crystal & symmetry & case & functional & remark & result & observed \\
\hline
InGa6As7 & Imm2 & Ge substituting for Ga (site 2 of 3), 1 in 12 & PET-OMat-S (machine-learned potential) & - & substitution energy 0.96 eV & - \\
PbCs2Br4 & C2/m & - & HSE06 & - & theoretical smallest direct gap 3.877 eV & - \\
CdI2-type SiS2 & P-3m1 & Fe substituting for Si, 1 in 9 & vdW-DF-cx & doubtful: it includes the strain energy of another functional's geometry & substitution energy 0.72 eV & - \\
BaO6Br2 & C2/c & neutral vacant bromine site, 36-atom cell, from the pure elements & mBEEF & doubtful: it includes the strain energy of another functional's geometry & defect formation energy 1.26 eV & - \\
Ga4HgSb4Se & R3m & zinc substituting for gallium (site 4 of 4), 1 in 16 & PBEsol & - & theoretical gap between filled and empty levels 0.000 eV & - \\
Pt2CuAl3 & P-4m2 & Sn substituting for Al (next to 4 Pt), 1 in 12 & r²SCAN & - & lattice constant a 4.190 Å; lattice constant c 11.67 Å; mean distance from the doped site to its 4 nearest neighbours 2.641 Å; change in volume per atom 1.892 % & - \\
Sn3Co4Mn4Ti4Ge & P-43m & - & r2SCAN+rVV10 & - & volume 13.1 Å³/atom & - \\
Co4Pt5Ni & P4/mmm & (110) surface, 7.5 Å film & GAM & - & work function 4.85 eV & - \\
Ruddlesden-Popper TiSr2O4 & I4/mmm & - & mTASK & - & theoretical band gap 3.11 eV & band gap = 3.5 eV (powder, UV-Vis against BaSO4) \\
(110) AlGa2Ni3 surface & P4/mmm & 4.0 Å film & r2SCAN+rVV10 & doubtful & density of states within about 0.2 eV of the Fermi level 0.613 states/eV per atom & - \\
Ge6SnSe8 & R-3 & freestanding sheet, 1 layer & SOGGA & - & ionization energy 5.36 eV & - \\
CoC4N6 & P42/mnm & - & r2SCAN+rVV10 & - & net moment 0.27 μB/atom & - \\